{"compound": "Cu2Ba2Se3", "space_group": "C2, no. 5", "method": "r2SCAN", "crystal density [g cm⁻³]": 4.93, "E_hull (compound itself excluded from the hull) [meV per atom]": 47, "E_coh per atom [eV per atom]": 4.16}
{"compound": "ThMnAsN", "space_group": "P4/nmm", "method": "r2SCAN", "crystal density [g cm⁻³]": 8.20, "E_coh per atom [eV per atom]": 5.64}
{"compound": "SnGaInO5", "space_group": "P2/m, no. 10", "system": "(10-2) face", "method": "r2SCAN", "VBM depth below vacuum [eV]": 7.4}
{"compound": "ordered Ge0.75Si0.25O2", "space_group": "Cmmm, no. 65", "method": "HSEsol", "calculated bandgap energy [eV]": 4.7}
{"compound": "Ag2RhF6", "space_group": "P42/mnm", "method": "r2SCAN", "largest atomic magnetic moment [μ_B]": 0.37, "magnetization [T]": 0.09}
{"compound": "ordered Ta0.5Nb0.5Ir4", "space_group": "Amm2, no. 38", "method": "revTPSS", "net spin moment [μB per atom]": 0.0}
{"compound": "Ga2Ti2N", "space_group": "P-3m1, no. 164", "method": "r2SCAN", "V/N [Å3/atom]": 14}
{"compound": "Ge3As6S", "space_group": "C2/m", "method": "r2SCAN+rVV10", "calculated bandgap energy [eV]": 0.0}
{"compound": "Al2AgCr", "space_group": "P4/mmm, no. 123", "method": "r2SCAN", "V/N [Å3/atom]": 16}
{"compound": "CoNbAs2", "space_group": "P63/mmc, no. 194", "method": "r2SCAN+rVV10", "V/N [Å3/atom]": 15}
{"compound": "V4O5", "space_group": "P41, no. 76", "method": "r2SCAN+U", "V/N [Å3/atom]": 10}
{"compound": "B4C", "space_group": "Cm, no. 8", "system": "(20-1) face", "method": "r2SCAN", "remark": "may be polar", "surface energy [J/m2]": 2.9}
{"compound": "Al3Si", "space_group": "P21/m", "method": "r2SCAN", "V/N [Å3/atom]": 17}
{"compound": "AlCr2Ta", "space_group": "Fm-3m, no. 225", "method": "r2SCAN", "heat of formation [eV per atom]": -0.1}
{"compound": "HfYbDy", "space_group": "P312, no. 149", "method": "r2SCAN", "crystal density [g cm⁻³]": 9.55, "density of states at the Fermi energy [per eV per atom]": 1.07}
{"compound": "akimotoite (MgSiO3)", "space_group": "R-3", "method": "PBEsol", "V/N [Å3/atom]": 9, "experimental value": "volume 8.75 Å³/atom (diffraction)"}
{"compound": "Ca2Mn2C3", "space_group": "C2/m", "system": "(001) surface", "method": "r2SCAN", "surface energy [J/m2]": 0.9}
{"compound": "In2SiTe5", "space_group": "P-1, no. 2", "method": "a learned potential, on a structure that the potential relaxed and DFT didn't", "MLIP-relaxed volume (no DFT relaxation) [Å3/atom]": 34.15, "ΔE_f with both energy and relaxation from an ML potential instead of DFT [eV per atom]": -0.237, "energy relative to competing phases from a machine-learning potential, on a geometry optimized with the potential but not with DFT [meV per atom]": 70}
{"compound": "Ba2Sc2Te5", "space_group": "C2/m", "method": "r2SCAN", "V/N [Å3/atom]": 37}
{"compound": "GaCo4Fe2Si", "space_group": "P4/mmm, no. 123", "system": "(001) face", "method": "r2SCAN", "surface energy [J/m2]": 2.8}
{"compound": "Al3CuMn2", "space_group": "C2/m, no. 12", "method": "r2SCAN", "largest atomic magnetic moment [μ_B]": 3.13, "magnetization [T]": 0.00, "abs(P(E_F)) [%]": 0.00, "lowest energy among non-FM spin configurations, referenced to FM [meV per magnetic atom]": -117}
{"compound": "AlBeMn4B4", "space_group": "Pmmm, no. 47", "method": "r2SCAN", "heat of formation [eV per atom]": -0.4}
{"compound": "Ti2Ba2Te5", "space_group": "I4/mmm, no. 139", "method": "r2SCAN", "heat of formation [eV per atom]": -1.1}
{"compound": "VTiN2", "space_group": "Pmmn, no. 59", "method": "r2SCAN", "shear modulus [GPa]": 188, "modulus of elasticity in tension [GPa]": 460}